Formula	Symmetry	System	Method	Remark	Result	measured
NaCl-type BrNa	-	under 1 GPa	PET-OMAD-S (machine-learned potential)	without LO-TO splitting	top optical phonon 150 cm-1	BrNa (Fm-3m): highest zone-centre phonon 135 cm⁻¹ (film, far-infrared transmission)
AuInPdSb	P3m1	-	r²SCAN	-	density of states within about 0.2 eV of the Fermi level 0.329 states/eV per atom; mean Fermi velocity 8.940 10⁵ m/s	-
AlBPSb	P3m1	under 6 GPa	r²SCAN	-	hole mass (harmonic mean over directions) 0.290 m_e	-
antifluorite Li$_2$S	-	+1.5% shear deformation between [110] and [001]	GGA-PBEsol	-	lowest optical phonon at the zone centre (negative if imaginary) 327.0 cm⁻¹	-
Ge$_2$Rh$_2$Y	I4/mmm	-	r²SCAN+rVV10	-	volume 17 Å³/atom	volume 17.18 Å³/atom (diffraction)
NbZrN2	P-6m2	-	r²SCAN	doubtful	mean Fermi velocity 4.252 10⁵ m/s	-
GeSi3	Fmm2	-1% uniaxial strain along [100]	GGA-PBEsol	-	volume 22 Å³/atom	-
zinc-blende SZn	F-43m	under 3 GPa	PBE0@PBE	-	theoretical band gap 4.3 eV	SZn (sphalerite, F-43m) at ambient pressure: band gap 3.6 eV
CdF$_2$	P4$_2$/mnm	-	GGA-PBEsol	-	shear modulus (Hill average) 20.28 GPa; Young's modulus (Hill average) 56.36 GPa; elastic constant C11 87.37 GPa; elastic constant C12 77.41 GPa; elastic constant C13 76.58 GPa; elastic constant C33 154.6 GPa	CdF2 (Fm-3m): shear modulus 33 GPa
LaO$_3$Y	P3m1	under 1.5 GPa	GGA-PBEsol	-	volume 14 Å³/atom	-
InN$_2$Sc	P-4m2	lattice fixed to that of InGaN$_2$	PBE0	-	theoretical band gap 3.3 eV	-
OSeSr$_2$	P4/mmm	-	PET-OMAD-S (machine-learned potential)	doubtful: the cell and its end members may not have kept one structure	energy of mixing from SrO and SrSe in the Fm-3m structure 358.3 meV/atom	-
Al$_2$AsInP$_2$	I-4m2	-	LDA	-	elastic constant C13 60.32 GPa; elastic constant C33 112.8 GPa; elastic constant C44 53.14 GPa; Poisson's ratio (Hill average) 0.279; Vickers hardness (empirical estimate) 6.150 GPa; longitudinal speed of sound in a polycrystal 5.903 km/s	-
ClH$_3$Na$_4$	Pm-3m	-	rSCAN	doubtful: it includes the strain energy of another functional's geometry	energy of formation -0.7 eV/atom	-
Al$_2$AsGaP$_2$	P3m1	+2% biaxial strain parallel to (0001)	LDA	-	hole mass (harmonic mean over directions) 0.259 m_e; energy relative to the unstrained cell 9.331 meV/atom; mean in-plane stress, positive in tension 3.514 GPa	-
Ga$_3$P$_2$Sb	P3m1	-	vdW-DF2	-	volume 26 Å³/atom	-
BGaP$_2$	P3m1	-	LDA	without LO-TO splitting	top optical phonon 721 cm-1	-
CMgN$_2$	R-3m	-	BLYP	-	volume 11 Å³/atom	-
CuGaS$_2$	P3m1	-	BLYP	-	lowest optical phonon at the zone centre (negative if imaginary) -78.81 cm⁻¹	-
CGe$_2$Si	P-4m2	+3% biaxial strain parallel to (001)	LDA	-	density of states within about 0.2 eV of the Fermi level 0.060 states/eV per atom	-
GeSiW	I4mm	-	GGA-PBEsol	-	density of states within about 0.2 eV of the Fermi level 0.156 states/eV per atom; mean Fermi velocity 5.031 10⁵ m/s; shear modulus (Hill average) 167.4 GPa; Young's modulus (Hill average) 397.1 GPa; elastic constant C11 385.1 GPa; elastic constant C12 134.4 GPa	-
AlB2-type YB2	P6/mmm	-1.2% biaxial strain in the (0001) plane	WC	-	volume 12 Å³/atom	unstrained YB2 (P6/mmm): volume 11.98 Å³/atom (diffraction)
C$_3$NbTa$_2$	I4/mmm	-	r²SCAN	-	lowest optical phonon at the zone centre (negative if imaginary) 137.0 cm⁻¹	-
B1 LaTe	-	-	MS2	-	volume 33 Å³/atom	volume 33.22 Å³/atom (diffraction)